Computed values

SrZrO2S [No. 99]; PBE0-1/3; theoretical smallest direct gap: 6.110 eV
Ag4Zn [No. 71]; PET-MAD-S 1.6 (machine-learned potential); energy of formation: -0.01 eV/atom
half-Heusler TiIrSb; RPA@r2SCAN; energy of formation: -0.85 eV/atom
Ag5Al3 [No. 65]; r2SCAN; density of states within about 0.2 eV of the Fermi level: 0.214 states/eV per atom
C40 CrSi2 [P6222], at 5 GPa; HSE06; theoretical band gap: 1.24 eV; vs experiment: CrSi2 (hexagonal C40, P6222) at ambient pressure: band gap 0.4 eV (quoted from earlier experiments)
Fe2Pd [Cmmm]; PBEsol (remark: without LO-TO splitting); top optical phonon: 275 cm-1
Cs2RbMg3H9 [No. 166], [11-20] axis strained uniaxially by -3%; LC-ωPBE; theoretical smallest direct gap: 9.702 eV; energy relative to the unstrained cell: 2.332 meV/atom; uniaxial stress, positive in tension: -1.583 GPa
Sn2TaSb3O12 [No. 1]; HSE06; theoretical band gap: 1.49 eV
beta-gallium(II) selenide, [1-100] axis strained uniaxially by +0.75%; PET-OMat-S+D3(BJ) (machine-learned potential); lowest optical phonon at the zone centre (negative if imaginary): 18.27 cm⁻¹
Al7As5Sb2 [No. 160], at 6 GPa; HSE06 (remark: without LO-TO splitting); top optical phonon: 420 cm-1
Ti4NbCu3 [No. 123]; LDA (remark: doubtful: it includes the strain energy of another functional's geometry); energy of formation: -0.01 eV/atom
MgWPt2 [No. 123]; HISS (remark: doubtful); mean Fermi velocity: 6.773 10⁵ m/s